Calculated properties

Calculations on monoclinic zirconium(IV) iodide (ZrI4) (space group P2/c, no. 13) with PBE+D3(BJ) yield a formation energy of -1.3 eV/atom. When ZrI4 (phase not stated) is measured, the formation enthalpy is -0.9983 eV/atom (298 K). With LDA, we obtain for GeSb2Te4 (space group I-4m2) a formation energy of 0.0 eV/atom. When GeSb2Te4 (layered tetradymite-like, R-3m) is measured, the formation enthalpy is -79.14 kJ/mol (298 K, silver-saturated, extrapolated from 455-505 K, EMF of galvanic cells). With r2SCAN, we obtain for monoclinic YAl2Cu3O6 (space group C2/m, no. 12) (remark: doubtful: it includes the strain energy of another functional's geometry) a formation energy of -2.4 eV/atom. Calculations on cubic Laves phase MgZn2 with rVV10 yield a formation energy of -0.1 eV/atom. Measurements on MgZn2 (P63/mmc) find a formation enthalpy of -41.4 kJ/mol, or -0.143 eV/atom (298 K, acid solution calorimetry). With PBEsol, we obtain for orthorhombic TiGeSi (space group F222, no. 22) a formation energy of -0.6 eV/atom. Calculations on tetragonal RbNa2Mn2F7 (space group I4/mmm, no. 139) with PBE+U yield a formation energy of -2.9 eV/atom. Calculations on orthorhombic TiMo6 (space group Fmmm, no. 69) with SevenNet-l3i5 (machine-learned potential) yield a formation energy of 0.0 eV/atom. Calculations on orthorhombic B2NP (space group Amm2, no. 38) with LDA (remark: doubtful: it includes the strain energy of another functional's geometry) yield a formation energy of -0.3 eV/atom. Calculations on LaY5Al2O12 (space group Cm) with r2SCAN yield a formation energy of -3.8 eV/atom. With r2SCAN+rVV10, we obtain for monoclinic Pb2BiSbS6 (space group C2/m, no. 12) (remark: doubtful: it includes the strain energy of another functional's geometry) a formation energy of -0.4 eV/atom. Calculations on tetragonal Ag2SnBr4Cl2 (space group I4/mmm, no. 139) with MACE-MPA-0 (machine-learned potential) (remark: doubtful: it relaxed to a cell whose proportions differ from the given one's by over 8%) yield a formation energy of -0.5 eV/atom. With LDA, we obtain for trigonal ordered Mg0.5Zn0.5Se (space group P3m1, no. 156) a formation energy of -0.9 eV/atom. With LDA, we obtain for cubic RhCoAl2 (space group Fm-3m, no. 225) a formation energy of -0.9 eV/atom. With PBE, we obtain for orthorhombic KLiZrS3 (space group Cmcm, no. 63) a formation energy of -1.5 eV/atom. With revPBE, we obtain for LiInPCl (space group P-6m2) (remark: doubtful: it includes the strain energy of another functional's geometry) a formation energy of -0.4 eV/atom. With PET-OMat-S (machine-learned potential), we obtain for monoclinic IrNi3Ge2Si2 (space group Pm, no. 6) a formation energy of -0.4 eV/atom.